Simulation summary

PBEsol+SOC run on cubic CrFe3 (Pm-3n, #223) (remark: doubtful) finished: calculated E_gap = 0.00 eV
HSE06 hybrid DFT run on trigonal ordered Hf0.8Ti0.2SeTe (P3m1, #156), uniaxial strain ε = +1.5% along [1-100] finished: calculated E_gap = 0.00 eV
WC run on cubic HfAgZn2 (Fm-3m, #225) finished: calculated E_gap = 0.00 eV
HSE06 hybrid DFT run on cubic lead manganese tungstate (Fm-3m, #225) finished: calculated E_gap = 1.70 eV
HSE06 hybrid DFT run on orthorhombic InB4P4Sb (Imm2, #44) finished: calculated E_gap = 0.00 eV
r2SCAN meta-GGA run on Li2TeF6 (P-31m), P-31m order with 67% unlike pairs finished: calculated E_gap = 4.58 eV
Hartree-Fock run on monoclinic ordered In0.6Al0.2Ga0.2P0.4As0.6 (Pm, #6), uniaxial strain ∥ [001]: -2.4%, transverse dimensions constant finished: calculated E_gap = 6.83 eV
DFT (PBEsol) run on antiperovskite Li3SeH, (111) in-plane biaxial strain of +1% finished: calculated E_gap = 3.35 eV
rVV10 run on orthorhombic C2H6S2 (P212121, #19), strained +3% in shear between [100] and [010] finished: calculated E_gap = 3.85 eV
HSE06 hybrid DFT run on tetragonal CoPtNi2Si4 (I4mm, #107), (001) in-plane biaxial strain of -2.4% finished: calculated E_gap = 0.00 eV
r2SCAN meta-GGA run on hexagonal Sc6RuTe2 (P-62m, #189), uniaxial strain ε = -2.25% along [1-100] finished: calculated E_gap = 0.00 eV
DFT (PBEsol) run on Hf2TiPd4P4 (Pm), -0.75% uniaxial strain along [001] finished: calculated E_gap = 0.00 eV
MS0 run on monoclinic In3PAs2 (Pm, #6), Pm ordering, 44% unlike pairs finished: calculated E_gap = 0.25 eV; vs lab value: In3PAs2 (alloy, F-43m): band gap 0.7 eV (0 K, transmission edge and photoluminescence)
r2SCAN50 run on rhombohedral AuAlS2 (R3m, #160) finished: calculated E_gap = 4.81 eV
OFR2 run on monoclinic RuCo2Ni (Cm, #8) finished: calculated E_gap = 0.00 eV
CAM-B3LYP run on rhombohedral ZnInPS (R3m, #160) finished: calculated E_gap = 4.39 eV